crystal	symmetry	system	theory	mean atomic volume [Å³ per atom]	measured
Al2O3	R-3, No. 148	under biaxial strain of -4.5% in the (0001) plane	rigid-ion Morse (force field)	8.1	unstrained Al2O3 (R-3c): volume = 8.49 Å³/atom (298 K, diffraction)